Computed values

Compound & Space group & Case & lab value & Method & Calculated band gap [eV] \\
\hline
monoclinic H2CdO2 & - & - & H2CdO2 (P-3m1): band gap 4.45 eV (nanostructure, 40 nm, optical absorption) & GW (G₀W₀@PBE) & 3.26 \\
orthorhombic InS & Pnnm, #58 & +1.5% shear strain between [100] and [001] & unstrained InS (orthorhombic, Pnnm): band gap 1.9 eV & MS2 & 1.72 \\
tetragonal Zr2BaSrO6 & P4/mmm, #123 & - & - & mBJ & 4.22 \\
monoclinic Zn2CdMgO4 & C2, #5 & Amm2 order & - & DFT-LDA & 0.62 \\